Computed values

| compound | space group | functional | shear modulus μ [GPa] | Young modulus [GPa] | Poisson's ratio | density [g cm⁻³] | bulk modulus [GPa] | elastic anisotropy (universal index) | experiment |
|---|---|---|---|---|---|---|---|---|---|
| YbAuZn | Pnma | r²SCAN | 20.5 | 56.4 | 0.38 | 11.8 | 75.6 | 0.87 | - |
| Ca2GaRhO5 | Cmc21 | r²SCAN | 58.3 | 150 | 0.29 | 5.24 | 101 | 1.3 | - |
| bismuth magnesium titanate (Bi2MgTiO6) | P1, No. 1 | r²SCAN | 35.8 | 89.7 | 0.25 | 7.12 | 48.7 | 2.7 | - |
| Au1 Hf2 Pd3 | P4mm, No. 99 | r²SCAN | 66.6 | 177 | 0.33 | 14.1 | 175 | 0.86 | - |
| orthorhombic barium pyrophosphate | - | r²SCAN | 28.3 | 73.1 | 0.29 | 4.10 | 58.6 | 0.09 | density 3.9 g/cm³ (orthorhombic, 293 K) |
| Cu1 Mg3 Pd1 | Cmcm, No. 63 | r²SCAN | 34.1 | 87.7 | 0.29 | 4.79 | 67.1 | 2.8 | - |
| Pd6 Sn1 Ti1 | P4/mmm, No. 123 | r²SCAN | 74.6 | 197 | 0.32 | 10.9 | 180 | 0.28 | - |
| Ba2SrMoO6 | C2/m | r²SCAN | 35.4 | 96.2 | 0.36 | 5.84 | 112 | 1.6 | - |
| La1 Pd2 Zn2 | I4/mmm, No. 139 | r²SCAN | 13.6 | 39.1 | 0.43 | 8.24 | 95.5 | 2.2 | - |
| Ba2CuAu4Ge3 | P-4m2 | r²SCAN | 27.8 | 74.2 | 0.34 | 10 | 75.3 | 0.70 | - |
| Ga3 Mg1 Pd4 | R3, No. 146 | r²SCAN | 39.3 | 108 | 0.37 | 9.12 | 137 | 0.25 | - |
| C8H6CdClN3O3S | P2_1, No. 4 | r2SCAN+rVV10 | 9.0 | 24.3 | 0.35 | 2.38 | 24.5 | 7.6 | - |
| Rh4GeAs3 | Pm | r²SCAN | 73.9 | 194 | 0.32 | 9.53 | 175 | 0.27 | - |
| Ba2 Ga6 Ir1 Ru1 | Fm-3m, No. 225 | r²SCAN | 47.6 | 120 | 0.26 | 7.23 | 83.9 | 1.8 | - |
| Cu1 Ir1 Mg3 Y3 Zn1 | P-6, No. 174 | r²SCAN | 25.4 | 67.5 | 0.33 | 5.65 | 65.2 | 1.2 | - |
| FeNi6Ge | P4/mmm | r²SCAN | 99.4 | 258 | 0.30 | 9.09 | 210 | 0.54 | - |
| Ag1 Pt2 Sr2 | Immm, No. 71 | r²SCAN | 27.9 | 74.5 | 0.33 | 9.31 | 73.7 | 0.61 | - |
| Ba3MgIn2 | P4/mmm | r²SCAN | 12.9 | 32.4 | 0.25 | 4.63 | 21.5 | 1.9 | - |
| La3 Mg1 | P4/mmm, No. 123 | r²SCAN | 16.0 | 39.9 | 0.25 | 5.34 | 26.5 | 3.0 | - |
| NH4CaCl3 | Pmc21 | r²SCAN | 13.5 | 34.7 | 0.29 | 1.84 | 27.4 | 0.63 | - |
| Cd1 Li2 O4 Si1 | Pmn2_1, No. 31 | r²SCAN | 42.7 | 111 | 0.29 | 4.15 | 83.5 | 0.60 | - |
| C1 O1 Y2 | C2/c, No. 15 | r²SCAN | 105 | 251 | 0.20 | 5.59 | 139 | 0.02 | - |
| Ti3Cu2In3 | P-62m | r²SCAN | 64.9 | 163 | 0.26 | 7.41 | 111 | 0.33 | - |
| C-type neodymium oxide | - | r²SCAN | 52.4 | 139 | 0.33 | 6.47 | 133 | 0.16 | density 6.63 g/cm³ (bixbyite); Nd2O3 (P-3m1): bulk modulus 142 GPa (XRD under pressure) |